DFT results

RbTiCl3 (Cmcm) was studied in r2SCAN+U+rVV10, where its theoretical least direct gap equals 2.07 eV.
Within GGA-PBE, Gd₂S₃ (P4̄m2) is found to have a formation energy of -2.06 eV/atom.
Within PBEsol+DMFT at 600 K with no U on the anions, NiPO₄ (C2/c) (double counting: following, kelvin: 600) is found to have a magnetic ions' share of the states at the poorer edge of the gap by DMFT, taken as 0 if there is no gap or a wide band sets it of 0.0 %.
Within r2SCAN+U+rVV10, CsNiWCl₆ (Pmma) is found to have a formation energy of -1.30 eV/atom.
RbNaZrF₆ (P4/nmm) was studied in HSE, where its theoretical band gap equals 9.16 eV.
Within r²SCAN, LaFeSn₂ (P4/nmm) is found to have a net magnetic moment of 0.00 μB/atom.
Within GGA-PBE, W3SbS4Br (P31m) is found to have a volume of 24.9 Å³/atom.
Experimentally, BaCeO3 (Pnma) has a volume of 17.02 Å³/atom (298 K, diffraction). Within GGA-PBE, BaCeO₃ (Pnma) is found to have a volume of 17.4 Å³/atom.
Within r2SCAN+rVV10, CsRbMn₂H₆ (Fm3̄m) is found to have a net magnetic moment of 0.00 μB/atom.
CsCuAu₂S₂ (C2/m) was studied in r2SCAN+rVV10, where its formation energy equals -0.55 eV/atom.
Within a test of r2SCAN+U's magnetic order (no splitting calculated), LiVSi2O6 (C2/c) is found to have a mean altermagnetic splitting in HSE06 of 0.000 eV.
Within r²SCAN, TiReFeAl (F4̄3m) is found to have a theoretical band gap of 0.00 eV.
Within r²SCAN, Ni₂Te₃ (P6₃/mmc) is found to have a formation energy of -0.20 eV/atom.
Zr₂ReRu₅B (I4mm) was studied in r²SCAN, where its volume equals 14.6 Å³/atom.
Within r2SCAN+U, CrV(BO₃)₂ (R3̄) is found to have a density of 4.14 g/cm³ and an energy above competing phases of -2 meV/atom.
LiLaTa₂O₇ (I4̄m2) was studied in r²SCAN, where its shear modulus equals 57 GPa and its Young's modulus equals 139 GPa.
Within r2SCAN+U+rVV10, MnTcO₃ (R3c) is found to have a theoretical band gap of 1.33 eV.
Within r2SCAN+U, Ca₄MgO₅ (Cm) (without spin polarization) is found to have a density of 3.36 g/cm³.
RbInSnCl6 (Pna21) was studied in HSEsol, where its net magnetic moment equals 0.00 μB/atom.
Within HSE, ZnPtF₆ (R3̄) is found to have a theoretical band gap of 4.37 eV.
Within r²SCAN, PdAu₂Bi₃ (R3̄m) is found to have a volume of 24.7 Å³/atom.
Within r2SCAN+U, CeU2O7 (Imm2) is found to have a formation energy of -3.35 eV/atom.
TaCo₂B₄ (P4₂/nmc) was studied in r²SCAN, where its net magnetic moment equals 0.00 μB/atom.
Within r²SCAN, Li₁₀Cr₂N₇ (R3̄) is found to have a formation energy of -0.66 eV/atom.